DFT results

AlB2F2Li2 (R3m) / GGA-PBE / volume: 10 Å³ per atom
LaSeCl (P-62m) / GGA-PBE / volume: 27 Å³ per atom
Ca3CuLu (Cmcm) / r2SCAN meta-GGA / volume: 34 Å³ per atom
HfMoO7Te (P3) / r2SCAN+D4 / volume: 18 Å³ per atom
ordered Rb0.5K0.5NbO3 (Pm) / r2SCANh / volume: 13 Å³ per atom
BaLu2S4 (Amm2) / r2SCAN+rVV10 / volume: 27 Å³ per atom [experiment: BaLu2S4 (Pnma): volume = 24.44 Å³/atom (293 K, diffraction)]
MgTi2O4 (I41/a) / r2SCAN+U+rVV10 / volume: 11 Å³ per atom
AgBaF4 (I4/mcm) / r2SCAN meta-GGA / volume: 18 Å³ per atom
NbI2 (F-43m) / r2SCAN+rVV10 / volume: 29 Å³ per atom
HgMo3 (Pm-3n) / r2SCAN meta-GGA / volume: 16 Å³ per atom
CuCoF6 (C2) / r2SCAN+U / volume: 11 Å³ per atom
Th6ScHg3 (P63mc) / r2SCAN meta-GGA / volume: 30 Å³ per atom
GeHgO4Tl2 (I-42m) / r2SCAN+rVV10 / volume: 17 Å³ per atom
KPRh2S (Pnma) / r2SCAN+rVV10 / volume: 19 Å³ per atom
Mg2P2Zn (P3m1) / r2SCAN+rVV10 / volume: 18 Å³ per atom
F6PtSn (R-3) / r2SCAN meta-GGA / volume: 14 Å³ per atom
La2MnO6V (R-3) / r2SCAN+U / volume: 12 Å³ per atom
Cs3Co2Al4F21 (C2221) / r2SCAN+rVV10 / volume: 14 Å³ per atom
MnTi2VO8 (Cm) / GGA-PBE / volume: 11 Å³ per atom
MnF2 (Pbcn) / r2SCAN+U / volume: 13 Å³ per atom [experiment: MnF2 (P42/mnm): volume = 13.11 Å³/atom (diffraction)]
Ag2NaS4Ta (P-42m) / r2SCAN meta-GGA / volume: 32 Å³ per atom
O5V3 (P2/c) / r2SCAN+U / volume: 10 Å³ per atom [experiment: volume = 10.24 Å³/atom (diffraction)]
BCd2P5 (I-4) / GGA-PBE / volume: 19 Å³ per atom
Cs4NaCl3 (Pm-3m) / r2SCAN+rVV10 / volume: 47 Å³ per atom